hexagonal CsMgCl3 (P63/mmc), -1.5% biaxial strain in the (0001) plane
functional: revTPSS
mean atomic volume: 28.5 Å3/atom

CaLa2FeO6 (#148), uniaxial strain ε = +0.5% along [0001]
functional: PBE+U
net spin moment: 0.40 μ_B/atom

NbMo2N3 (P-6m2), +0.5% biaxial strain in the (10-10) plane
functional: r²SCAN
mean atomic volume: 10.3 Å3/atom

BiSbTe3, two-dimensional (2D) nanosheet
functional: TPSS
CBM depth below vacuum: 4.39 eV

Sr2LaNbO6 (#25)
functional: MACE-MPA-0 (machine-learned potential)
lowest zone-center optical phonon frequency (negative if imaginary): -86.23 cm-1

ordered HgS0.5Te0.5 (#156), uniaxial strain ε = -2% along [0001]
functional: PBEsol
mean atomic volume: 29.7 Å3/atom

ScIn2YN4 (P3m1)
functional: LDA
CBM effective mass: 0.16 m_e

CdPbPCl (#156)
functional: rev-vdW-DF2
formation energy from the elements: -0.22 eV per atom

Li2CdSnGe2 (#160)
functional: LDA
theoretical band gap: 0.00 eV

MnFeNi6 (#123)
functional: PBEsol
net spin moment: 1.23 μ_B/atom

In2Al2NAs3 (#160)
functional: PET-OMAD-S (machine-learned potential)
mean atomic volume: 21.9 Å3/atom

cubic cesium lead tribromide (#221), under an applied pressure of 2 GPa
functional: PET-OMat-S (machine-learned potential)
mean atomic volume: 39.7 Å3/atom
measured: CsPbBr3 (Pm-3m) at ambient pressure: volume 40.45 Å³/atom (diffraction)

cubic lithium iodide, under an applied pressure of 3 GPa
functional: r²SCAN+D3(BJ)
mean atomic volume: 23.9 Å3/atom
measured: LiI (Fm-3m) at ambient pressure: volume 27.00 Å³/atom (diffraction)

ordered Hf0.2Zr0.4Ti0.4N (#166)
functional: PET-MAD-S 1.6 (machine-learned potential)
second-order elastic constant C44: 178.9 GPa
Hill-averaged Poisson ratio: 0.236
longitudinal sound speed in the polycrystalline material: 7.220 km/s
polycrystalline transverse sound velocity: 4.242 km/s
Debye temperature from elastic constants: 629.0 K

Zr3VC4 (Pm-3m)
functional: PET-OMat-S (machine-learned potential)
mean atomic volume: 12.1 Å3/atom

ordered InP0.5As0.5 (#8)
functional: r²SCAN
harmonic mean of the directional hole effective masses: 0.064 m_e